Formula  Space group  System  Method  Result  experiment
perovskite BaZrS3  -  -1.5% (010) biaxial strain  GGA-PBE  length of lattice vector a 7.060 Å; cell length b 10.15 Å; cell parameter along the c axis 6.921 Å; volumetric mass density 4.350 g cm⁻³; mean NN distance 2.662 Å; shortest center-to-vertex distance in the Ba coordination polyhedron 3.147 Å  BaZrS3 (Pnma): a = 7.064, b = 9.984, c = 7.022 Å (powder X-ray diffraction, on the paper's own axes)
MnCoS  F-43m  -  DFT-LDA  min. optical phonon freq. at Γ (imag. as negative) 228.6 cm⁻¹  -